Simulation summary

Q: What does PBE+D3 give for hcp Mg (P63/mmc)?
A: The polycrystalline shear modulus G is 21.4 GPa, the polycrystalline Young's modulus E is 54.6 GPa, the Poisson coefficient ν in the isotropic approximation is 0.274, the single-crystal elastic constant C11 is 69.0 GPa, the single-crystal elastic constant C12 is 30.4 GPa and the single-crystal elastic constant C13 is 22.0 GPa.
As measured, it has a shear modulus of 17.7 GPa (hexagonal), a Young's modulus of 45 GPa (soft), a Poisson's ratio of 0.28 (hcp), a C11 of 59.7 GPa (hcp, single crystal, 298 K), a C12 of 26.1 GPa (hcp) and a C13 of 21.7 GPa (single crystal, 298 K, adiabatic, ultrasonic pulse).

Q: What does B3LYP give for Mn5Si3O12 (Ia-3d)?
A: The polycrystalline shear modulus G is 56.1 GPa, the polycrystalline Young's modulus E is 148 GPa and the Poisson coefficient ν in the isotropic approximation is 0.320.

Task: estimate the vdW-DF2 result for NiO (Fm-3m).
Answer: polycrystalline shear modulus G 74.5 GPa, polycrystalline Young's modulus E 194 GPa, Poisson coefficient ν in the isotropic approximation 0.303, single-crystal elastic constant C11 280 GPa, single-crystal elastic constant C12 107 GPa and single-crystal elastic constant C13 107 GPa
In the lab, NiO (Fm-3m) shows a shear modulus of 90.77 GPa (single crystal, 298 K), a Young's modulus of 231.9 GPa (single crystal, 298 K), a Poisson's ratio of 0.28 (single crystal, 298 K), a C11 of 344.6 GPa (bunsenite, single crystal, 298 K) and a C12 of 125 GPa (298 K, ultrasonic).

Task: estimate the MS2 result for chalcopyrite ZnGeP2 (I-42d).
Answer: polycrystalline shear modulus G 55.1 GPa, polycrystalline Young's modulus E 137 GPa, Poisson coefficient ν in the isotropic approximation 0.242, single-crystal elastic constant C11 139 GPa, single-crystal elastic constant C12 61.9 GPa and single-crystal elastic constant C13 63.7 GPa

Q: What does r2SCAN give for GdB6 (#221)?
A: The polycrystalline shear modulus G is 103 GPa, the polycrystalline Young's modulus E is 259 GPa, the Poisson coefficient ν in the isotropic approximation is 0.259, the single-crystal elastic constant C11 is 489 GPa, the single-crystal elastic constant C12 is 23.9 GPa and the single-crystal elastic constant C13 is 23.9 GPa.
As measured, it has a Young's modulus of 209 GPa (polycrystal, 96.7% dense), a C11 of 467 GPa (single crystal, 200 K, ultrasonic) and a C12 of 51 GPa (single crystal, 200 K, ultrasonic).

Task: estimate the PBE result for NiCr2O4 (#227).
Answer: polycrystalline shear modulus G 35.6 GPa, polycrystalline Young's modulus E 100 GPa, Poisson coefficient ν in the isotropic approximation 0.407, single-crystal elastic constant C11 200 GPa, single-crystal elastic constant C12 168 GPa and single-crystal elastic constant C13 168 GPa
As measured, it has a C11 of 252 GPa (spinel) and a C12 of 140 GPa (spinel).

Task: estimate the AM05 result for zinc-blende AlAs.
Answer: polycrystalline shear modulus G 40.4 GPa, polycrystalline Young's modulus E 102 GPa, Poisson coefficient ν in the isotropic approximation 0.260, single-crystal elastic constant C11 107 GPa, single-crystal elastic constant C12 52.3 GPa and single-crystal elastic constant C13 52.3 GPa
Experimentally, it has a shear modulus of 44 GPa, a Young's modulus of 116 GPa, a Poisson's ratio of 0.26 (zincblende), a C11 of 119.9 GPa (zincblende) and a C12 of 57.5 GPa (zincblende).

Task: estimate the BLYP result for reedmergnerite (NaSi3BO8).
Answer: polycrystalline shear modulus G 46.5 GPa, polycrystalline Young's modulus E 113 GPa, Poisson coefficient ν in the isotropic approximation 0.220, single-crystal elastic constant C11 209 GPa, single-crystal elastic constant C12 13.3 GPa and single-crystal elastic constant C13 43.0 GPa

Task: estimate the revTPSS result for CaB3O3(OH)5·4H2O (P21/c).
Answer: polycrystalline shear modulus G 15.6 GPa, polycrystalline Young's modulus E 38.5 GPa, Poisson coefficient ν in the isotropic approximation 0.234, single-crystal elastic constant C11 55.2 GPa, single-crystal elastic constant C12 12.6 GPa and single-crystal elastic constant C13 14.0 GPa

Task: estimate the LDA result for AlB2-type ScB2 (#191).
Answer: polycrystalline shear modulus G 213 GPa, polycrystalline Young's modulus E 478 GPa, Poisson coefficient ν in the isotropic approximation 0.124, single-crystal elastic constant C11 538 GPa, single-crystal elastic constant C12 55.4 GPa and single-crystal elastic constant C13 81.5 GPa
In experiments on ScB2 (P6/mmm), the Young's modulus is 480 GPa (experiment quoted from Levchenko et al.).

Q: What does revPBE give for face-centered cubic Ag?
A: The polycrystalline shear modulus G is 24.6 GPa, the polycrystalline Young's modulus E is 67.0 GPa, the Poisson coefficient ν in the isotropic approximation is 0.359, the single-crystal elastic constant C11 is 96.9 GPa, the single-crystal elastic constant C12 is 70.0 GPa and the single-crystal elastic constant C13 is 70.0 GPa.
As measured, it has a shear modulus of 30.3 GPa (293 K, isotropic aggregate), a Young's modulus of 83 GPa (bulk reference value), a Poisson's ratio of 0.37 (polycrystal, 295 K), a C11 of 123 GPa and a C12 of 92 GPa (fcc).

Q: What does revPBE+D3 give for CsMnBr3 (#194) (remark: D3 may have made this false)?
A: The polycrystalline shear modulus G is 7.14 GPa, the polycrystalline Young's modulus E is 18.2 GPa, the Poisson coefficient ν in the isotropic approximation is 0.276, the single-crystal elastic constant C11 is 24.7 GPa, the single-crystal elastic constant C12 is 8.3 GPa and the single-crystal elastic constant C13 is 4.9 GPa.